DFT results

| compound | space group | measured | method | volume per atom [Å³/atom] |
|---|---|---|---|---|
| Ca1 O5 Sn2 | #63 | - | r2SCAN | 14 |
| NdScTe3 | Pnma | - | r2SCAN+rVV10 | 30 |
| ZrGe | Pnma | - | r2SCAN | 19 |
| Ho6 Se4 Zn1 | #63 | - | r2SCAN+rVV10 | 24 |
| gamma-Ca2SiO4 | - | volume = 13.72 Å³/atom (diffraction) | r2SCAN | 14 |
| C2 Pt1 Rb2 | #164 | volume = 26.08 Å³/atom (diffraction) | r2SCAN | 26 |
| Nb3 P1 | #82 | - | r2SCAN | 16 |
| Cu2MgSnSe4 | I-4 | - | r2SCAN | 24 |